First-principles data

DFT-PBE predicts that BiInCo2 (P21) (at 4 GPa) has a computed band gap of 0.0 eV.
HSE06@PBE predicts that SnGeSi2O8 (Cmm2) has a computed band gap of 4.0 eV.
DFT-r2SCAN predicts that MgCu2-type Al2Ca has a mean atomic volume of 21 Å^3/atom. When it is measured, the volume is 21.49 Å³/atom (diffraction).
DFT-PBEsol predicts that Ni2La2Mg (P4/mbm) has a lattice parameter a of 7.490 Å, a cell parameter along the c axis of 3.862 Å, a calculated density of 6.430 g/cm3, an average nearest-neighbour interatomic distance of 2.795 Å, a minimum distance from La to its nearest neighbors of 2.920 Å and a longest La bond length in the first coordination shell of 2.948 Å. Experiment gives Ni2La2Mg (P4/mbm) a = 7.654 Å (Mo2FeB2 type).
DFT-PBE gives Cd7VGe (Cmmm) a maximum spin magnetic moment on a single atom of 2.400 μ_B.
BLYP predicts that MnIr (Pm-3m) (remark: doubtful: it includes the strain energy of another functional's geometry) has a heat of formation of -0.2 eV per atom.
DFT-PBEsol gives ZrGe2S2O4 (P1) (remark: doubtful) a me* of 1.60 m₀.
HSE06@PBE predicts that TaSbO5 (I4mm) has a computed band gap of 3.6 eV.
r2SCAN+rVV10 gives TaAlSr2O6 (P4/mmm) (remark: doubtful) a hole eff. mass (directional harmonic avg.) of 1.257 m₀.
MACE-MPA-0 (machine-learned potential) gives Cs6OCl4 (R-3c) (-1% uniaxial strain along [0001]) a mean atomic volume of 41 Å^3/atom. Experimentally, unstrained Cs6OCl4 (R-3c) has a volume of 38.18 Å³/atom (diffraction).
DFT-PBE predicts that In2ClBr (P4/mmm) has a lowest ω_opt(Γ) (< 0 if imaginary) of -36.65 cm-1.
MEAM (force field) predicts that CuCo (Pmm2) (-1.5% biaxial strain in the (001) plane) has a strain energy of 4.217 meV atom⁻¹ and an average in-plane normal stress (+ tensile, − compressive) of -4.117 GPa.
DFT-PBEsol predicts that CuAl2 (I4/mmm) has a lattice parameter a of 2.762 Å, a cell parameter along the c axis of 11.22 Å, a calculated density of 4.556 g/cm3, an average nearest-neighbour interatomic distance of 2.607 Å, a minimum distance from Al to its nearest neighbors of 2.607 Å and a longest Al bond length in the first coordination shell of 2.912 Å. As measured, it has a = 4.04, c = 5.8 Å (θ', metastable precipitate in Al matrix). As measured, CuAl2 (I4/mcm) has a density of 4.35 g/cm³.
DFT-PBE gives AlGaN2 (P4/mmm) (-3% uniaxial strain along [001], other dimensions held) a low-frequency dielectric constant of 32.
DFT-PBEsol predicts that B2 RhY (Pm-3m) has a lattice parameter a of 3.382 Å, a calculated density of 8.231 g/cm3 and an average nearest-neighbour interatomic distance of 2.929 Å. Measurements on it find a = 3.407 Å (B2 (CsCl type), superlattice lines not detected).
DFT-r2SCAN predicts that LaYCo2O6 (P-3m1) (remark: not the ground state) has a magnetic moment per atom of 0.4 μB/atom.
PW91 predicts that BiIn3 (Fm-3m) has a mean density of states in a window of roughly ±0.2 eV centred on EF of 0.541 states/eV per atom.
PBE+D3(BJ) gives Sn2S3Se (Cm) a lattice parameter a of 13.38 Å, a length of lattice vector b of 3.716 Å, a cell parameter along the c axis of 6.422 Å, a calculated density of 4.888 g/cm3, an average nearest-neighbour interatomic distance of 2.606 Å and a lattice angle β of the conventional cell of 118.6 deg.
rev-vdW-DF2 predicts that CrCuO2 (C2/m) has a magnetic moment per atom of 0.0 μB/atom.
DFT-r2SCAN predicts that Mn6SrBa2O15 (C2/m) has a maximum spin magnetic moment on a single atom of 2.990 μ_B.
PET-OMAD-S (machine-learned potential) predicts that PbSrCs2Cl6 (P4/mmm) (remark: without LO-TO splitting) has a highest Γ-point phonon frequency of 249 cm-1.
DFT-PBE predicts that Bi4CdZnO12 (Pm) has a minimum distance from Zn to its nearest neighbors of 2.092 Å and a longest Zn bond length in the first coordination shell of 2.238 Å.
DFT-PBEsol predicts that TiZr3Hf2N6 (P3m1) (-2.4% biaxial strain in the (0001) plane) has a lattice parameter a of 3.093 Å, a cell parameter along the c axis of 15.84 Å, a calculated density of 9.648 g/cm3, an average nearest-neighbour interatomic distance of 2.202 Å, a minimum distance from Hf to its nearest neighbors of 2.199 Å and a longest Hf bond length in the first coordination shell of 2.208 Å.
DFT-PBEsol gives TiNbN2 (C2) a ⟨dNN⟩ (Nb site, 6-fold coordination) of 2.179 Å.